Computed values

[HISS] BaRuIrAs₂ (100) surface (No. 119), 4.1 Å film: work function = 4.43 eV
[r²SCAN+rVV10] Al₆C₃N₂ (No. 166), Fe incorporated on the Al sublattice (Fe_Al) (next to 3 C), 1 in 24 (remark: doubtful: the moment doesn't fit the electron count, so bands are partly filled on this k-mesh): net spin moment of the cell = 4.333 μB, largest spin moment on one atom = 3.143 μB
[HISS] V₃Mo₂Rh (101) surface (No. 123), 8.6 Å film: calculated band gap = 0.00 eV
[DFT-r2SCAN] Rh2O3(II)-type gallium(III) oxide (100) surface, 3.7 Å film: ionization energy = 6.84 eV
[PET-MAD-S 1.6 (machine-learned potential)] Sc2Pb3Ge (Pm): volume = 24.1 Å³/atom
[r²SCAN0+SOC] WSSe (No. 51): calculated widest gap near the Fermi level = 2.025 eV, calculated gap between filled and empty levels = 2.025 eV; vs experimental value: WSSe (P3m1): optical gap = 1.84 eV (film, 1 layer, photoluminescence band centre)
[DFT-r2SCAN] GdAu₂In (110) surface (No. 225), 4.9 Å film: work function = 3.83 eV
[DFT (LDA)] ZrTi4N2 (R-3m), W substituting for Ti (site 2 of 2), 1 in 16 (remark: doubtful: it includes the strain energy of another functional's geometry): substitution energy = 1.66 eV
[DFT-HSE06] Y₂Hf₂N₃ (010) surface (No. 12), 5.0 Å film: density of states within about 0.2 eV of the Fermi level = 0.518 states/eV per atom
[EAM (force field)] Ti₂Ta₅ (No. 139): bulk modulus = 158 GPa
[DFT-HSE06] SrCoO₆At (11-20) surface (No. 149), 5.2 Å film: mean distance to the nearest neighbour = 1.856 Å, distance between the film's outermost nuclei = 4.327 Å, shortest distance between two atoms = 1.628 Å
[DFT-r2SCAN] BaCaSr₂Zn₂Bi₄ (No. 8): formation energy = -0.84 eV/atom
[DFT-r2SCAN] ZnIn₂GeO₆ (No. 12), neutral Zn vacancy defect (Vac_Zn), 40-atom cell, from the pure elements: formation energy = 5.74 eV
[HSE12s] CrPt4Cu3 (C2/m), Ni substituting for Cu (next to 4 Cr and 8 Pt), 1 in 12: density of states within about 0.4 eV of the Fermi level = 0.306 states/eV per atom, net spin moment of the cell = 16.06 μB, largest spin moment on one atom = 3.372 μB
[DD-r²SCANH] MgCdZn2O4 (Cmmm): calculated widest gap near the Fermi level = 3.423 eV, calculated gap between filled and empty levels = 3.423 eV
[DFT-r2SCAN] Ag₂GeSiS₄ (No. 31): mean electron effective mass = 0.64 m_e
[N12-SX] KCdSbCl₆ (11-20) surface (No. 149), 3.4 Å film: calculated smallest direct gap = 3.307 eV
[DFT-r2SCAN] SrPd₄Si₄ (101) surface (No. 87), 8.0 Å film: mean distance to the nearest neighbour = 2.444 Å, distance between the film's outermost nuclei = 6.606 Å, shortest distance between two atoms = 2.336 Å
[DFT-HSE06] ZnCuCr₄Se₈ (No. 216): largest spin moment on one atom = 3.117 μB; vs experimental value: Cu0.5Zn0.5Cr2Se4 (alloy, Fd-3m): ordered moment = 2.49 μB (for Cr, low-temperature neutron diffraction)
[DFT-HSE06] MgZrSn (P4/nmm), (001) surface, 7.8 Å film: density of states within about 0.2 eV of the Fermi level = 0.524 states/eV per atom
[DFT-PBEsol] EuHgGeSe₄ (No. 40), Ga incorporated on the Ge sublattice (Ga_Ge), 1 in 4: lattice constant a = 10.54 Å, lattice constant b = 10.41 Å, lattice constant c = 6.629 Å, mean distance from the doped site to its 4 nearest neighbours = 2.414 Å, change in volume per atom = -0.483 %
[r²SCAN+D3(BJ)] YAuSi (No. 186), neutral Si vacancy defect (Vac_Si), 24-atom cell, from the pure elements: formation energy = 2.14 eV
[DFT-HSE06] YCo₂Zn (11-20) surface (No. 160), 6.0 Å film (remark: doubtful: it includes the strain energy of another functional's geometry): surface energy = 1.43 J/m2
[rSCAN] FeCo₃N₄ (No. 215) (remark: doubtful: it includes the strain energy of another functional's geometry): energy of mixing from CoN and FeN in the F-43m structure = -13.00 meV/atom